* MgO [Fm-3m]: DFT-PBE average volume per atom 9.6 Å³/atom [lab value: volume 9.34 Å³/atom (296 K, diffraction)]
* MgO4SnZn [Pmc2_1]: DFT-PBE average volume per atom 12.0 Å³/atom